Calculated properties

compound & space group & case & functional & remark & highest phonon wavenumber at q = 0 (without LO–TO splitting) [cm⁻¹] & lab value \\
\hline
SnGeSiN4 & Pm & - & PET-OMAD-S+D3(BJ) (machine-learned potential) & without LO-TO splitting & 976 & - \\
Ba3Ti2SnO9 & Pmm2 & - & rigid-ion Morse (force field) & doubtful; without LO-TO splitting & 705 & - \\
Cs2CuAlI6 & Fm-3m & - & PET-OMAD-S (machine-learned potential) & without LO-TO splitting & 207 & - \\
monoclinic Ga2S3 & Cc & - & DFT (PBE) & without LO-TO splitting & 384 & highest zone-centre phonon = 407 cm⁻¹ (powder, Raman scattering) \\
wurtzite GaAs & - & +2% equibiaxial strain in (10-10) & DFT (PBEsol) & without LO-TO splitting & 258 & GaAs (P63mc): highest zone-centre phonon = 267 cm⁻¹ (nanostructure, Raman scattering at room temperature) \\
rutile TiO2 & P42/mnm & +1% biaxial strain in the (001) plane & Buckingham (force field) & without LO-TO splitting & 841 & unstrained TiO2 (rutile, P42/mnm): highest zone-centre phonon = 826 cm⁻¹ (Raman-active B2g mode) \\
Ba2SnTiO6 & Fm-3m & -1% equibiaxial strain in (001) & rigid-ion Morse (force field) & without LO-TO splitting & 813 & - \\
Na3ScF2Cl4 & I4/mmm & - & PET-MAD-S 1.6 (machine-learned potential) & without LO-TO splitting & 553 & - \\
coesite (SiO2) & C2/c & - & DFT (PBEsol) & without LO-TO splitting & 1195 & SiO2 (P42/mnm): highest zone-centre phonon = 966.2 cm⁻¹ (Raman) \\
Ti3V3Al2C4 & P3m1 & - & MACE-MPA-0 (machine-learned potential) & without LO-TO splitting & 681 & - \\
Cs2LiSbI6 & Fm-3m & at 3 GPa & WC & without LO-TO splitting & 313 & - \\
Se & P3121 & - & PBE+D3(BJ) & without LO-TO splitting & 203 & highest zone-centre phonon = 236 cm⁻¹ (chain-structured selenium, powder, Raman spectroscopy) \\